Computed values

Ba3In2O6 (barium indium oxide) [I4/mmm] / r2SCANh / reflectance at 589 nm 12.32 % / real refractive index (589 nm) 2.082 / extinction coefficient κ (λ = 589 nm) 0.000 / real refractive index (193 nm) 2.362 / extinction coefficient κ (λ = 193 nm) 0.441
Ta-Ru compound TaRu8 [I4/mmm] / DFT (LDA) / theoretical bandgap 0.00 eV
Mo-Ru-Co-Ni compound Mo4Ru6CoNi [Cm], +1.5% strain along [001], no Poisson relaxation / DFT-HSE06 / theoretical bandgap 0.00 eV
Ge2SSe [P4/mmm] / AM05 / atomic volume 20.4 Å^3/atom
Rb2TlScCl6 [P4/mmm] / rSCAN / average DOS within approximately ±0.2 eV of the Fermi level 0.163 states/eV per atom
HfTiO4 [Cmmm] / DFT-PBEsol / bulk modulus B 230 GPa [lab value: HfTiO4 (columbite-type (alpha-PbO2), disordered cations, Pbcn): bulk modulus 147 GPa (ceramic, 300 K, high-pressure x-ray diffraction)]
Mg3IrO6 (magnesium iridium oxide) [R-3], +2% (0001) biaxial strain, out-of-plane dimension fixed / MACE-MPA-0 (machine-learned potential) / strain energy per atom 7.478 meV per atom / mean in-plane normal stress in the tension-positive convention 5.110 GPa
MgBeSi2P4 [I-4] / DFT-r2SCAN / ΔEf -0.44 eV/atom
Si2CN4 [Aea2], +0.5% uniaxial strain along [010] / WC (remark: doubtful) / directional harmonic mean hole mass ⟨1/mh*⟩⁻¹ 2.232 m_e
LaMn2GeSi [I4mm], +0.5% biaxial strain in the (001) plane / WC / average DOS within approximately ±0.2 eV of the Fermi level 0.622 states/eV per atom / spin polarisation in the vicinity of the Fermi level -10.52 % / largest atomic spin magnetic moment 1.839 Bohr magnetons / magnetocrystalline anisotropy energy E_MCA (positive favors an easy axis) 0.368 meV per atom / K_MCA (> 0 for an easy axis) 3.460 MJ/m³ / M_orb for the most magnetic atomic species 0.044 Bohr magnetons
lakargiite (calcium zirconate) / rigid-ion Morse (force field) / atomic volume 12.9 Å^3/atom [lab value: volume 12.87 Å³/atom (diffraction)]
Fe-Pd-Zn compound FePd2Zn [I4/mmm], parallel (FM) spin order / DFT-PBEsol / magnetic moment 0.88 μB per atom
C14H8S2 [P21/c], external pressure of 2 GPa / GW (G₀W₀@PBEsol) / theoretical bandgap 3.77 eV
Nb2NiSb [P21/m] / DFT-r2SCAN / atomic volume 17.3 Å^3/atom
Ni6Zn2N (nickel zinc nitride) [P4/mmm] / DFT-PBEsol / ΔEf -0.19 eV/atom
Fe-Al compound Fe3Al5 [P4/mmm] / DFT (LDA) (remark: doubtful: the average over energy may be far from the value at the Fermi level itself, and can even change the other way) / average DOS within approximately ±0.2 eV of the Fermi level 0.623 states/eV per atom